- TaSnS₂Se₂ (Pm), As_S defect (next to 2 Sn and 1 Ta), 1-in-8 replacement: optB88-vdW density of states within about 0.4 eV of the Fermi energy 0.296 states/eV per atom
- TaMoN₂ (P6₃/mmc): PET-OMat-S (machine-learned potential) elastic stiffness c44 258.6 GPa, Poisson's ratio (Voigt–Reuss–Hill average) 0.224, polycrystalline longitudinal elastic wave velocity vl 7.495 km s⁻¹, polycrystalline shear wave velocity 4.468 km s⁻¹, Debye temperature ΘD from the average sound velocity 672.6 K
- TaNbC2 (P4/mmm), (110) surface, 8.9 Å film: DFT (PBEsol) WF 3.66 eV
- ZrS, (10-10) film, about 12 Å thick, with Se for the outermost S: DFT (PBEsol) avg. NN distance rNN 2.574 angstrom, vertical distance between the top and bottom atoms 11.16 angstrom, separation between a replacement atom and the closest atom in the rest of the thin film 2.716 angstrom
- ordered Si₀.₅Ge₀.₁₂₅Sn₀.₃₇₅ (P2), V_Ge⁰ defect, 32-atom simulation cell: AM05 density of states within about 0.4 eV of the Fermi energy 0.196 states/eV per atom
- ordered Sn₀.₂₅Si₀.₇₅ (Fmm2): PET-OMAD-S (machine-learned potential) volume per atom 24.5 Å^3/atom
- HfZrTiN₃ (P3m1), V_Zr⁰ defect, 24-atom host supercell, chemical potentials taken from the elemental phases: DFT (PBE) (remark: doubtful: it includes the strain energy of another functional's geometry) defect formation enthalpy ΔHf 2.32 eV
- HgTiN₂(112̄0) (P3m1), 5.1 Å thick film: AM05 calculated Eg^dir 1.583 eV
- 4H-SiC (P6₃mc): PET-OMat-S+D3(BJ) (machine-learned potential) formation energy -0.31 eV atom⁻¹ [expt.: formation enthalpy -66.6 kJ/mol (4H)]
- In₆Ga₆P₉SbAs₂ (Pm): PBE+D3(BJ) calculated band gap 0.39 eV
- KBiO₃ (R3̄c): MACE-MPA-0+D3(BJ) (machine-learned potential) maximum zone-centre phonon frequency ω_max of the modelled cell 654.0 cm^-1
- TiSi5C6 (P3m1), neutral Si-on-C antisite (site 4 of 6), 48-atom cell, from the pure elements: PET-OMat-S (machine-learned potential) defect formation enthalpy ΔHf 3.62 eV
- ScInO3 (R3c): GW (G₀W₀@PBE) calculated band gap 4.22 eV
- WCr2P3 (P-6m2), Fe substituting for Cr, 1 in 8: rVV10 density of states within about 0.4 eV of the Fermi energy 0.547 states/eV per atom, spin polarisation near the Fermi level -1.24 %, largest local magnetic moment (spin contribution) 1.167 μ_B
- BaPCl (Cc): LAK (remark: doubtful) me* 0.51 m_0
- ordered Hf₂Al₀.₇₅Ga₀.₂₅ (P422): SevenNet-l3i5 (machine-learned potential) modulus of rigidity (Hill average) 34.47 GPa, Hill Young's modulus EH 93.86 GPa, maximum zone-centre phonon frequency ω_max of the modelled cell 391.3 cm^-1, enthalpy of mixing ΔH_mix from the I4/mcm end members Hf₂Ga and Hf₂Al -6.526 meV atom⁻¹, Poisson's ratio (Voigt–Reuss–Hill average) 0.361, polycrystalline longitudinal elastic wave velocity vl 3.836 km s⁻¹
- ordered Ga₀.₇₅In₀.₂₅N(010) (Cm), 6.6 Å thick film: DFT (PBE) avg. NN distance rNN 1.927 angstrom, slab thickness between the outermost nuclei 5.222 angstrom, minimum distance between any two atoms 1.857 angstrom
- wurtzite-derived MgGeN₂(100), 13.7 Å thick film: HSE06@PBE conduction band minimum below the vacuum level 3.05 eV
- B2 MgSc, V_Mg⁰ defect, in the magnesium-rich limit, using a cell of 32 atoms: r2SCAN meta-GGA defect formation enthalpy ΔHf 1.91 eV
- ordered W₀.₅Mo₀.₅SSe (Pm): DFT (PBE) calculated largest Eg near the Fermi energy 0.717 eV, calculated energy of the lowest unoccupied state relative to the highest occupied state 0.717 eV [expt.: W0.5Mo0.5SSe (alloy, P63/mmc): optical gap 1.74 eV (nanostructure, UV-Vis absorbance)]
- NbTiO₄(100) (I4̄m2), 7.8 Å thick film: PET-OMat-S (machine-learned potential) surface energy 0.60 J/m²
- ordered Sn₀.₁₂₅Si₀.₃₇₅Ge₀.₅ (Cm), V_Sn⁰ defect, 32-atom host supercell, chemical potentials taken from the elemental phases: DFT (PBE) (remark: doubtful) defect formation enthalpy ΔHf 1.79 eV
- TaMo₂Cu₂Al₆ (Cm): DFT (PBE) lattice parameter a 9.411 angstrom, unit cell dimension b 3.706 angstrom, c-axis lattice parameter 9.730 angstrom
- ordered Zn₀.₁₂₅Hg₀.₃₇₅Cd₀.₅Te (C2): PBEsol+D3(BJ) (remark: doubtful: it includes the strain energy of another functional's geometry) formation energy -0.13 eV atom⁻¹
- CoNiGeSi(010) (Pmc2₁), 11.8 Å thick film: r2SCAN meta-GGA (remark: doubtful: it includes the strain energy of another functional's geometry) surface energy 2.11 J/m²
- ordered In₀.₅Al₀.₅Sb(112̄0) (R3m), 9.0 Å thick film: HSE06 hybrid DFT conduction band minimum below the vacuum level 3.78 eV
- CdHg₄ZnSe₆ (Cm): PBE+D3(BJ) (remark: doubtful: it includes the strain energy of another functional's geometry) formation energy -0.33 eV atom⁻¹
- EuTe (I4/mmm), Yb_Eu defect, 25% Yb-doped, under -2% (001) epitaxial strain: HSE06 hybrid DFT (remark: 4f moments left out) total magnetization of the cell 21 μ_B, largest local magnetic moment (spin contribution) 6.723 μ_B
- Zr₃C₂(0001) (R3̄c), 5.4 Å thick film: DFT (PBEsol) surface energy 2.56 J/m²
- Zn₃Si₂GeP₆ (P31m): DFT (PBEsol) formation energy -0.16 eV atom⁻¹
- TiSiC2 (P63mc), Hf substituting for Ti, 1 in 8: HSE06 hybrid DFT calculated largest Eg near the Fermi energy 1.610 eV, calculated energy of the lowest unoccupied state relative to the highest occupied state 1.610 eV
- ordered Sc₀.₅Al₀.₅N (P4̄m2): DFT (PBEsol) calculated density 3.382 g/cc, avg. NN distance rNN 1.966 angstrom, mean bond length at the Al site for 4-fold coordination 1.932 angstrom, mean bond length at the Sc site for 4-fold coordination 2.067 angstrom